r2SCAN run on spinel ZnSc₂Se₄ finished: density ρ = 4.70 g/cc, signed distance to the hull of all other phases (positive above) = 14 meV/atom, cohesion energy = 4.44 eV atom⁻¹
r2SCAN run on BaSrGe₄ [P3̄m1, no. 164] finished: shear modulus μ = 32 GPa, elastic modulus (E) = 80 GPa
r²SCAN+rVV10 run on ZrSnS₄ [P3m1, no. 156] finished: total magnetic moment per atom = 0.00 Bohr magnetons per atom
r²SCAN+rVV10 run on BeSnBi₂ [P1̄, no. 2] finished: density ρ = 8.00 g/cc, signed distance to the hull of all other phases (positive above) = 81 meV/atom, cohesion energy = 3.03 eV atom⁻¹, D(EF) = 0.15 per eV per atom
r²SCAN+U run on Y₁₂Cu₁₁WO₂₈ [P1, no. 1] finished: density ρ = 5.31 g/cc, signed distance to the hull of all other phases (positive above) = 39 meV/atom
r2SCAN run on iron disilicide (FeSi₂) [Fm3̄m, no. 225] finished: bulk modulus K = 150 GPa; vs experimental value: FeSi2 (Cmce): bulk modulus = 243.5 GPa
PBEsol run on Lu₃Be₂Si₃ [Cmcm, no. 63] finished: density ρ = 7.76 g/cc, D(EF) = 0.41 per eV per atom
r2SCAN run on Sr₃Nb₂CS₄ [C2/c, no. 15] finished: density ρ = 4.25 g/cc, signed distance to the hull of all other phases (positive above) = 79 meV/atom, cohesion energy = 5.55 eV atom⁻¹, D(EF) = 0.11 per eV per atom
r2SCAN run on NiAs-type MnSb [P63/mmc] finished: shear modulus μ = 34 GPa, elastic modulus (E) = 84 GPa
PBEsol run on NiPd₆Sn [Fm3̄m, no. 225] finished: E_f = -0.23 eV atom⁻¹
PBEsol+DMFT at 600 K run on NiSiB2O6 [C2/c], double counting: following, bands: pbesol, kelvin: 600 finished: proportion of states on the magnetic ions at the poorer edge of the DMFT band gap, defined as 0 if the gap is absent or set by a broad band = 85 %
r2SCAN run on Ta₂MoN [P2₁/c, no. 14] finished: density ρ = 14.04 g/cc, signed distance to the hull of all other phases (positive above) = 74 meV/atom, cohesion energy = 7.30 eV atom⁻¹, D(EF) = 0.43 per eV per atom
r²SCAN+U run on Na2Ti4OsVO14 [R3m] finished: V/N = 10.7 Å³ per atom
G0W0@r²SCAN run on AgHgF₂ [I4/mmm, no. 139] finished: lowest direct r2SCAN+G0W0 bandgap = 2.25 eV, difference between the direct and fundamental band gaps (G0W0 from r2SCAN) = 0.81 eV
r²SCAN+rVV10 run on Hg₄CdTe₅ [P3m1, no. 156] finished: theoretical energy band gap = 0.00 eV; vs experimental value: Hg0.8Cd0.2Te (alloy, F-43m): band gap = 0.16 eV (298 K, optical absorption)
r2SCAN run on Fe6InSn [P-6m2], (11-20) surface finished: electron work function = 4.15 eV
r2SCAN run on Y2PtZrO6 [Cm] finished: E_f = -3.09 eV atom⁻¹
r2SCAN run on AgAl₃O₅ [P6̄m2, no. 187] finished: V/N = 9.7 Å³ per atom
r²SCAN+rVV10 run on ScSb3Te6 [P-1] finished: total magnetic moment per atom = 0.00 Bohr magnetons per atom
r²SCAN+U run on AgV2O5 [Pna21] finished: V/N = 13.6 Å³ per atom
r²SCAN+DMFT at 600 K with a fixed double counting run on Fe₃Rh [Fm3̄m, no. 225], double counting: fixed, bands: r2scan, kelvin: 600 finished: proportion of states on the magnetic ions at the poorer edge of the DMFT band gap, defined as 0 if the gap is absent or set by a broad band = 0.00 %, mean long-time local moment on iron in dynamical mean-field theory = 2.27 μB
r²SCAN+rVV10 run on Na₁₁LiCd₆Ge₆S₂₄ [P1, no. 1] finished: density ρ = 3.02 g/cc, signed distance to the hull of all other phases (positive above) = 26 meV/atom, cohesion energy = 3.42 eV atom⁻¹
r2SCAN run on Mn2Pt4ZnGa [P4/mmm] finished: E_f = -0.70 eV atom⁻¹
r2SCAN run on Ca₃Y₂Sb₄ [P4₁2₁2, no. 92] finished: V/N = 29.9 Å³ per atom
HSE06 run on beta-tantalum oxynitride finished: E_f = -2.03 eV atom⁻¹
HSE06 run on rhombohedral germanium monoselenide finished: theoretical minimum direct band gap = 0.65 eV, theoretical Eg^SOC = 0.65 eV; vs experimental value: GeSe (orthorhombic distorted rocksalt, Pnma): band gap = 1.1 eV; GeSe (orthorhombic layered, Pnma): smallest direct gap = 1.21 eV (300 K, photoreflectance)
r2SCAN run on MnCoGa [Pnma, no. 62] finished: bulk modulus K = 124 GPa
r2SCAN run on Ti₇TaC₈ [Fm3̄m, no. 225] finished: density ρ = 6.19 g/cc, signed distance to the hull of all other phases (positive above) = -2 meV/atom, cohesion energy = 7.33 eV atom⁻¹, D(EF) = 0.17 per eV per atom
r2SCAN run on Ca₄MgCdNiS₇ [R3m, no. 160] finished: total magnetic moment per atom = 0.00 Bohr magnetons per atom
r2SCAN run on Gd₄O₅ [P3̄m1, no. 164] finished: V/N = 15.7 Å³ per atom
r2SCAN run on Mn₂CuGa [P4/mmm, no. 123] finished: shear modulus μ = 60 GPa, elastic modulus (E) = 151 GPa
r²SCAN+rVV10 run on ScAsS3 [P-1], no spin finished: V/N = 23.0 Å³ per atom